[HSE06 hybrid DFT] Sc3CP (Cmcm), N substituting for C, 1 in 6 (remark: doubtful: the average over energy may be far from the value at the Fermi level itself, and can even change the other way): density of states within about 0.4 eV of the Fermi level = 0.495 states/eV per atom
[r2SCAN meta-GGA] Nb4ZnC2P (P-6m2), neutral Vac(P) defect, pure-element reservoirs, 32-atom supercell: formation energy = 3.00 eV
[r2SCAN meta-GGA] ScTi3 (Pmmn), neutral Sc(Ti) defect (site 1 of 2), 32 atoms/cell: density of states within about 0.4 eV of the Fermi level = 1.145 states/eV per atom
[MVS] TaSn2 (P3_112): density of states within about 0.4 eV of the Fermi level = 0.385 states/eV per atom
[DFT (PBEsol)] PuCu2Si2 (I4/mmm) (remark: not the ground state): volume = 15.3 Å³ per atom
[HSE06 hybrid DFT] NiHfAs2 (P4/nmm): calculated band gap = 0.00 eV
[DFT (PBEsol)] beta-strontium orthosilicate (P2_1/c): formation energy = -3.13 eV per atom [measured: formation enthalpy -2329 kJ/mol (monoclinic)]
[r2SCAN meta-GGA] HfCrCo (Amm2), Fe(Co) defect (next to 2 Co, 4 Cr and 6 Hf), substituted fraction x = 1/12: lattice constant a = 8.199 Å, lattice constant b = 4.937 Å, lattice constant c = 8.216 Å, mean distance from the doped site to its 12 nearest neighbours = 2.667 Å, change in volume per atom = 0.045 %
[HSE06 hybrid DFT] VGe2O6 (C2/c): largest spin moment on one atom = 0.835 μB
[HSE06 hybrid DFT] Sn2Ge3Te5 (R3m) (remark: doubtful: it includes the strain energy of another functional's geometry): formation energy = -0.14 eV per atom
[rev-vdW-DF2] HfP2O6F2 (P-3m1): volume = 13.6 Å³ per atom
[r2SCAN meta-GGA] BaCF(0 1 0) surface (C2/m), 4.3 Å thick layer: electron affinity = 1.07 eV
[DFT (PBEsol)] RbYTl2I6 (R3): elastic constant C33 = 11.50 GPa, elastic constant C44 = 4.29 GPa, highest zone-centre vibration of the computed cell = 154.5 cm⁻¹, Poisson's ratio (Hill average) = 0.404, longitudinal speed of sound in a polycrystal = 1.771 km/s, transverse speed of sound in a polycrystal = 0.711 km/s
[r2SCAN+rVV10] Rb2NiBr5(1 0 0) surface (I4mm), 11.1 Å thick layer: largest spin moment on one atom = 0.962 μB
[r2SCAN meta-GGA] Ga3BAs4 (P3m1), neutral B vacancy, 32-atom cell, from the pure elements: formation energy = 0.74 eV
[DFT (PBEsol)] Sr2Ta2O7 (strontium pyrotantalate) (Cmcm): volume = 13.9 Å³ per atom [measured: Sr2Ta2O7 (Cmc21): volume 13.84 Å³/atom (diffraction)]
[HSE06 hybrid DFT] AgInSe2 (silver indium selenide) (R-3m), W(In) defect, substituted fraction x = 1/7 (remark: doubtful: it includes the strain energy of another functional's geometry): substitution energy = 2.50 eV
[r2SCAN meta-GGA] VPtB(0 0 1) surface (Cmcm), 10.2 Å thick layer: surface energy = 2.93 J/m²
[r2SCAN+rVV10+SOC] V3Rh2Pt(1 1 0) surface (P4/mmm), 7.6 Å thick layer: surface energy = 3.18 J/m²
[DFT (PBEsol)] TaIr2Cu(1 0 0) surface (I4/mmm), 4.0 Å thick layer: work function = 5.14 eV
[PET-OMAD-S (machine-learned potential)] Y2VAsO8 (I-4m2): volume = 13.2 Å³ per atom
[HISS+SOC] BaMg2As2(1 0 0) surface (I4/mmm), 8.6 Å thick layer: ionization potential = 4.37 eV
[r2SCAN meta-GGA] YRuIrB2 (I-4m2), Ag substituting for Ru, 1 in 5: lattice constant a = 3.877 Å, lattice constant c = 9.486 Å, mean distance from the doped site to its 4 nearest neighbours = 2.324 Å, change in volume per atom = -0.945 %
[r2SCAN+D4] CsCaInBr6(11-20) surface (P312), 14.4 Å thick layer: electron affinity = 4.18 eV